Computed values

orthorhombic Cu3Pd13 (space group Amm2, no. 38), Li incorporated on the Pd sublattice (site 3 of 7), 1 in 26 by r2SCAN meta-GGA → a-axis length 7.672 Å, b-axis length 7.690 Å, c 7.728 Å, avg. dopant–NN distance (12 neighbors) 2.685 Å, lattice volume change on a per-atom basis -0.725 %
Hf3SiO8 (space group P-43m), Sb substituting for Si, 1 in 4 by HSE06 hybrid DFT → a-axis length 5.037 Å, avg. dopant–NN distance (4 neighbors) 2.003 Å, lattice volume change on a per-atom basis 2.434 %
KF (space group Pm-3m), S substituting for F, 1 in 16 by r2SCAN meta-GGA → a-axis length 3.244 Å, avg. dopant–NN distance (8 neighbors) 2.993 Å, lattice volume change on a per-atom basis 6.351 %
La2ScRh4P3 (space group P-4m2), Sb substituting for P (8-fold site), 1 in 12 by r2SCAN meta-GGA → a-axis length 4.058 Å, c 10.92 Å, avg. dopant–NN distance (8 neighbors) 2.850 Å, lattice volume change on a per-atom basis 1.704 %
monoclinic Au6Zr2Sc (space group C2/m, no. 12) by r2SCAN meta-GGA → a-axis length 5.005 Å, b-axis length 15.52 Å, c 5.012 Å, density 13.83 g/cm³, mean nearest-neighbor separation 2.875 Å, angle between the a and c axes of the conventional cell 119.6 °
trigonal PbThI6 (space group P-31c, no. 163), Se incorporated on the I sublattice, 1 in 24 by HSE06 hybrid DFT → a-axis length 7.845 Å, c 14.06 Å, avg. dopant–NN distance (2 neighbors) 2.900 Å, lattice volume change on a per-atom basis -0.695 %
monoclinic V3S4 (trivanadium tetrasulfide) (space group C2/m, no. 12) by r2SCAN meta-GGA → a-axis length 12.67 Å, b-axis length 3.264 Å, c 5.838 Å, density 4.274 g/cm³, mean nearest-neighbor separation 2.356 Å, angle between the a and c axes of the conventional cell 115.3 ° [measured: a = 12.638, b = 3.294, c = 5.878 Å (single crystal, single-crystal X-ray diffraction, on the paper's own axes)]
rhombohedral Ca2SbAt (space group R-3m, no. 166) by r2SCAN meta-GGA → a-axis length 4.669 Å, c 23.09 Å
Hf4C3O (space group Cmmm), B substituting for C (site 1 of 2), 1 in 12 by r2SCAN meta-GGA → a-axis length 6.563 Å, b-axis length 9.243 Å, c 3.271 Å, avg. dopant–NN distance (6 neighbors) 2.282 Å, lattice volume change on a per-atom basis 0.746 %
orthorhombic AuRbCsP (space group Amm2, no. 38) by r2SCAN meta-GGA → a-axis length 6.574 Å, b-axis length 10.67 Å, c 7.619 Å
triclinic Bi4Sb2Se4Te5 (space group P1, no. 1), Pb incorporated on the Sb sublattice (next to 4 Se and 2 Te), 1 in 4 by r2SCAN+D3(BJ) → a-axis length 4.242 Å, b-axis length 10.46 Å, c 11.28 Å, avg. dopant–NN distance (6 neighbors) 3.099 Å, lattice volume change on a per-atom basis -0.174 %
orthorhombic CsTe (space group Pbam, no. 55) by HSE06 hybrid DFT → a-axis length 6.273 Å, b-axis length 11.79 Å, c 5.050 Å [measured: a = 6.128 Å (powder, Rietveld refinement, on the paper's own axes)]
cubic Cu6YO8 (space group Fm-3m, no. 225) by r2SCAN meta-GGA → a-axis length 9.208 Å
monoclinic PdGeS2Se (space group C2/m, no. 12) by r2SCAN+rVV10 → a-axis length 14.32 Å, b-axis length 3.502 Å, c 9.361 Å
rhombohedral Mn3Na2Cl8 (space group R-3m, no. 166) by r2SCAN meta-GGA → a-axis length 7.416 Å, c 19.55 Å [measured: a = 7.456, c = 19.591 Å (powder, 300 K, X-ray and neutron diffraction)]
tetragonal BeMgSi2P4 (space group I-4, no. 82), Au incorporated on the Mg sublattice, 1 in 4 by r2SCAN meta-GGA → a-axis length 5.315 Å, c 10.50 Å, avg. dopant–NN distance (4 neighbors) 2.423 Å, lattice volume change on a per-atom basis -1.000 %
hexagonal GaPdLa (space group P-6m2, no. 187), Pt incorporated on the Pd sublattice, 16.7% Pt by r2SCAN meta-GGA → a-axis length 4.469 Å, c 3.987 Å, avg. dopant–NN distance (3 neighbors) 2.581 Å, lattice volume change on a per-atom basis -0.108 %
tetragonal CoRuMoTi3 (space group P4mm, no. 99), Fe incorporated on the Mo sublattice, 1 in 4 by r2SCAN meta-GGA → a-axis length 3.050 Å, c 9.101 Å, avg. dopant–NN distance (8 neighbors) 2.620 Å, lattice volume change on a per-atom basis -1.750 %
Sc2BiSe (space group R3m) by r2SCAN meta-GGA → a-axis length 3.967 Å, c 20.96 Å
fergusonite lanthanum niobate, In incorporated on the Nb sublattice, 1 in 4 by HSE06 hybrid DFT → a-axis length 7.404 Å, b-axis length 11.61 Å, c 5.276 Å, avg. dopant–NN distance (4 neighbors) 2.089 Å, lattice volume change on a per-atom basis 1.724 %
tetragonal CoTa2 (space group I4/mcm, no. 140), Pb incorporated on the Ta sublattice, 6.25% Pb by r2SCAN meta-GGA → a-axis length 6.109 Å, c 4.986 Å, avg. dopant–NN distance (15 neighbors) 3.032 Å, lattice volume change on a per-atom basis 1.380 %
trigonal Cr2MnSrO8 (space group P-3, no. 147), W incorporated on the Cr sublattice, 1 in 6 by r2SCAN meta-GGA (remark: not the ground state) → a-axis length 5.504 Å, c 6.829 Å, avg. dopant–NN distance (4 neighbors) 1.778 Å, lattice volume change on a per-atom basis 1.837 %
Sr3Ti2SnO9 (space group P-3m1), Fe substituting for Ti, 1 in 4 by r2SCAN meta-GGA → a-axis length 5.579 Å, c 6.850 Å, avg. dopant–NN distance (6 neighbors) 1.930 Å, lattice volume change on a per-atom basis -0.782 %
tetragonal ordered HgS0.5Te0.5 (space group I-42d, no. 122), I incorporated on the S sublattice, 1 in 8 by r2SCAN meta-GGA → a-axis length 6.321 Å, c 12.65 Å, avg. dopant–NN distance (4 neighbors) 3.133 Å, lattice volume change on a per-atom basis 3.782 %
tetragonal Ir2FeTi3 (space group P4/mmm, no. 123) by r2SCAN meta-GGA → a-axis length 2.936 Å, c 9.861 Å, density 11.40 g/cm³, mean nearest-neighbor separation 2.617 Å, mean interatomic distance between iridium and its 13 nearest neighbouring atoms 2.804 Å
hexagonal BiGa3 (space group P63/mmc, no. 194), Pb incorporated on the Bi sublattice, 1 in 6 by DFT (PBEsol) → a-axis length 6.594 Å, c 4.623 Å, avg. dopant–NN distance (12 neighbors) 3.214 Å, lattice volume change on a per-atom basis -0.357 %
La3ZnN (space group R-3c), B substituting for N, 1 in 6 by r2SCAN meta-GGA → a-axis length 7.204 Å, c 17.64 Å, avg. dopant–NN distance (6 neighbors) 2.666 Å, lattice volume change on a per-atom basis 2.213 %
cubic Fe3Ge (space group Fm-3m, no. 225), Cu incorporated on the Fe sublattice (next to 8 Fe), 4.17% Cu by DFT (PBEsol) → a-axis length 5.635 Å, avg. dopant–NN distance (8 neighbors) 2.426 Å, lattice volume change on a per-atom basis 0.180 %
γ-tungsten trioxide, Sc incorporated on the W sublattice (site 1 of 2), 1 in 8 by DFT (PBEsol) → a-axis length 7.712 Å, b-axis length 7.645 Å, c 10.92 Å, avg. dopant–NN distance (6 neighbors) 2.042 Å, lattice volume change on a per-atom basis 3.908 %
tetradymite-type Sb2SeTe2, Mo incorporated on the Sb sublattice, 1 in 14 by r2SCAN+rVV10 → a-axis length 4.190 Å, c 30.28 Å, avg. dopant–NN distance (6 neighbors) 2.751 Å, lattice volume change on a per-atom basis -0.893 %
monoclinic ordered AlP0.5As0.5 (space group C2/m, no. 12) by r2SCAN meta-GGA → a-axis length 13.20 Å, b-axis length 3.679 Å, c 6.377 Å
hexagonal GaNb4C2P (space group P-6m2, no. 187) by r2SCAN meta-GGA → a-axis length 3.240 Å, c 12.40 Å